{"compound": "(010)-oriented orthorhombic Bi1 Ca1 Cu1 surface", "space_group": "No. 62", "system": "9.2 Å film", "method": "PBEsol", "work function Φ [eV]": 3.48}
{"compound": "(001)-oriented foordite tin niobate surface", "system": "5.6 Å film", "method": "r2SCAN", "remark": "doubtful: the cells may differ in a second way, such as a distortion that only some of them made, so their differences needn't come from the stated change", "E_vac − E_VBM [eV]": 7.23}
{"compound": "tetragonal Au12 Cr1 In3", "space_group": "No. 123", "system": "Cd-for-In substitution (Cd_In) (site 1 of 2), 1 in 6", "method": "PBEsol+DMFT", "largest long-lived d-shell local moment in the paramagnetic state [μB]": 4.524, "maximum short-time (τ = 0) d-shell moment [μB]": 4.581}
{"compound": "tetragonal Pt7 Si2 Zn1", "space_group": "No. 139", "method": "optB88-vdW", "N(E) within ~0.4 eV of EF [states/eV per atom]": 0.421}
{"compound": "monoclinic Ca1 Nb2 O8 Ta1", "space_group": "No. 8", "method": "MACE-MPA-0 (machine-learned potential)", "polycrystalline transverse sound velocity [km/s]": 2.537, "Debye temperature from elastic constants [K]": 346.8}
{"compound": "Li4ZrTiO6", "space_group": "C2", "method": "PBEsol", "remark": "doubtful", "directionally averaged hole effective mass (harmonic mean) [m_0]": 1.236}
{"compound": "monoclinic Ca3 Hf4 O12 Sr1", "space_group": "No. 6", "system": "P-for-O substitution (P_O) (site 4 of 8), 1 in 24", "method": "HSE06", "computed widest gap in the density of states around EF [eV]": 2.418, "computed gap between the highest occupied and lowest unoccupied levels [eV]": 1.731, "total spin magnetic moment of the cell [μB]": 1, "maximum atom-resolved spin moment [μB]": 0.489}
{"compound": "tetragonal Ge1 Hf1 S1", "space_group": "No. 129", "method": "PBEsol", "length of lattice vector a [Å]": 3.585, "length of lattice vector c [Å]": 7.900, "crystal density [g/cm^3]": 9.264, "average nearest-neighbor distance [Å]": 2.624, "shortest interatomic distance [Å]": 2.535, "experimental value": "a = 3.61, c = 7.94 Å, density 9.09 g/cm³ (tetragonal, X-ray density)"}